Computed values

We ran our DFT code (PBE-D3) on trimethylgermanium dimethylamide (200 °C) and found that its oxide-surface transition-state energy is 0.00 eV, its energy of reaction on the oxide is -0.55 eV, its log10 of the selectivity toward oxide is 7.96 and its log₁₀ of the coated fraction of the slower-reacting surface is -7.47. When NbOCl2F in P-1 is calculated with r2SCAN+rVV10, the formation energy from the elements is -2.4 eV atom⁻¹. When AlSb doped to 10^20.1 cm⁻³ with mercury and grown at 900 °C with the anion chemical potential a fraction 0.75 of the way from the anion-poor to the anion-rich limit is calculated with VASP (PBEsol), the log10 p (cm^-3) is 20.10 and the supersaturation of the dopant is 0.0781 eV. We ran r2SCAN meta-GGA on LaCaH5 in P4/mmm and found that its density is 3.73 g/cm^3 and its E_coh per atom is 3.21 eV atom⁻¹. When Sr2LuSbO6 in C2/m is calculated with r2SCAN meta-GGA, the hydrogenic donor ionization energy ED is 24.18 meV, the donor Bohr radius is 16.4 angstrom and the total (electronic + ionic) dielectric constant ε0 for screening of a point charge is 18.0. We ran RPBE on an IrCeSb(010) slab in Pnma (remark: on (010), nearest to Ir) and found that its RPBE energy of CH4 fragments coadsorbed on neighboring sites is 0.55 eV. When a matlockite-type BiOI(001) slab is calculated with r2SCAN+rVV10, the ionisation energy I at the semilocal level is 6.55 eV and the semi-local DFT electron affinity (EA) is 4.54 eV. We ran our DFT code (PBEsol) on Si: the Si(001) surface with 1 P and 1 H added, and 3 Si removed, structure 68e887 and found that its energy difference ΔE with respect to the starting configuration is -0.40 eV. When a ThSe2(100) slab in Pnma is calculated with r2SCAN+rVV10, the γ_surf is 0.8 J m⁻². We ran r2SCAN meta-GGA on Ir2Nb in Immm and found that its formation energy from the elements is -0.4 eV atom⁻¹. When ScTlO2 in R-3m is calculated with HSE06 hybrid DFT, the theoretical min. direct gap is 1.75 eV. We ran r2SCAN meta-GGA on a Th2N2S(01-11) slab in P-3m1 and found that its valence band maximum below the vacuum level is 4.5 eV. We ran VASP (LDA) on a recoiling indium atom in +2%-strained GaN and found that its threshold electron beam energy for displacement damage is 738 keV, its formation energy of the Frenkel defect is 11.5 eV, its activation barrier for pair recombination is 0.000220 eV and its relaxation volume of the defect pair is 17.6 Å^3. We ran r2SCAN meta-GGA on Ag3CsS2 in C2/m and found that its cell volume per atom is 24 A^3/atom. In experiments on it, the volume is 24.09 Å³/atom (diffraction). We ran HSE06 hybrid DFT on BaCdO2 in Pnma and found that its theoretical bandgap energy is 2.3 eV. When threefold vacancy beside Si in HfO2, 3.5 nm on 3.2 nm of SiO2 is calculated with VASP (PBEsol, Makov-Payne), the binding energy is 0.855 eV, the program/erase window is 4.48 V, the log₁₀(t_ret/s) is 6.62 and the log₁₀(t_erase/s) is -0.993. We ran an estimate of Eu²⁺'s light (r2SCAN+U ΔSCF and a learned potential's force constants, scaled to measurement) on CaKP in Pnma and found that its Eu²⁺ 5d-4f PL energy (est.) is 1.88 eV. When a Cu2TiP2(01-11) slab in P-3m1 is calculated with learned potential, on a structure that it relaxed and DFT didn't, the hydrogen adatom adsorption energy Ead predicted by an ML potential on its own relaxed structure is 0.45 eV, the MLIP adsorption energy of OH (MLIP-relaxed structure) is -0.11 eV and the adsorption energy difference E_ads(H) − E_ads(OH) from MLIP relaxations is 0.56 eV. When Be2P2Se6 in P-1 is calculated with HSE06+D3, the formation energy from the elements is -0.3 eV atom⁻¹. When an AgPdZr(110) slab in I4mm is calculated with RPBE, the E_ads(H) from RPBE is -0.27 eV. When ZrTbSb in I4/mmm is calculated with r2SCAN+rVV10, the density is 8.17 g/cm^3, the energy relative to competing phases is -18 meV atom⁻¹ and the electronic density of states at the Fermi level N(EF) is 0.93 per eV per atom. We ran r2SCAN meta-GGA on CsCl-type PbLi and found that its cell volume per atom is 22 A^3/atom. In the lab, PbLi (Pm-3m) shows a volume of 21.84 Å³/atom (diffraction). When Au5Rb in P6/mmm is calculated with r2SCAN meta-GGA, the cell volume per atom is 22 A^3/atom. When it is measured, the volume is 21.29 Å³/atom (diffraction). We ran r2SCAN meta-GGA on ordered In0.5Al1.5O3 in Pna2_1 and found that its net spin moment is 0.0 μB per atom.